Computed values

* rhombohedral NaRhSe2 [R-3m, no. 166]: GW (G0W0 from HSE06) computed band gap 1.73 eV
* rhombohedral PbIrF6 [R-3, no. 148]: DFT-HSE06 magnetization M 0.12 Bohr magnetons per atom
* rhombohedral V2CuC [R3m, no. 160], on the lattice of V2RhC: DFT-r2SCAN bulk resistivity at room temperature 61.9 uOhm cm
* orthorhombic ordered InAs0.25Sb0.75 [Pmm2, no. 25]: DFT-PBEsol lowest Γ-point phonon frequency excluding acoustic modes (imaginary reported as negative) 35.66 1/cm, orientation-averaged phonon thermal conductivity at 300 K 8.713 W/m·K, directionally averaged lattice thermal conductivity at 300 K without isotope scattering 8.739 W/m·K
* hexagonal NbNi2Al [P63/mmc, no. 194]: WC computed band gap 0.00 eV; vs experiment: NbNi2Al (Heusler, Fm-3m): band gap = 0 eV (a metal, no gap)
* BaSrCa2Sb2O [I4mm]: PBEsol0 (remark: without LO-TO splitting) highest Γ-point phonon frequency 310 1/cm
* tetragonal RbLiMoO4 [I-4, no. 82]: DFT-r2SCAN total (electronic + ionic) dielectric constant 5.4
* hexagonal YSi2 [P6/mmm, no. 191], +2.4% uniaxial strain along [1-100]: DFT-r2SCAN (remark: without LO-TO splitting) highest Γ-point phonon frequency 433 1/cm
* tetragonal Al4P2BiSb [P-4m2, no. 115]: HISS CBM effective mass 0.25 m_e
* monoclinic Ba2MgIn3 [Cm, no. 8]: MACE-MPA-0 (machine-learned potential) volume per atom 33.2 Å³/atom
* Ca2PdNiZn [Imm2]: DFT-r2SCAN volume per atom 20.1 Å³/atom
* A15 V3Sn, -0.5% uniaxial strain along [110]: PET-MAD-S 1.6 (machine-learned potential) volume per atom 14.9 Å³/atom; vs experiment: unstrained V3Sn (Pm-3n): volume = 14.99 Å³/atom (diffraction)
* rhombohedral YAl2CNO [R-3m, no. 166]: DFT-HSE06 computed band gap 1.00 eV
* orthorhombic InAl4P3As2 [Imm2, no. 44], -1.2% biaxial strain in the (001) plane: rSCAN computed minimum vertical band gap 1.938 eV
* HfZrN2O [I4mm], at 9 GPa: r²SCAN0 computed minimum vertical band gap 4.362 eV
* hexagonal Mo3Co2Ni [P-6m2, no. 187]: DFT-r2SCAN D(E) averaged from about 0.2 eV below to about 0.2 eV above EF 0.986 states/eV per atom, spin polarisation near the Fermi level -11.70 %, maximum local spin moment 1.216 Bohr magnetons